PBE run on rutile iron difluoride, biaxial ε∥ = +1%, (001) plane (remark: doubtful: it relaxed to a cell whose proportions differ from the given one's by over 8%) finished: volume = 12.7 A^3/atom [observed: unstrained FeF2 (P42/mnm): volume = 12.17 Å³/atom (diffraction)]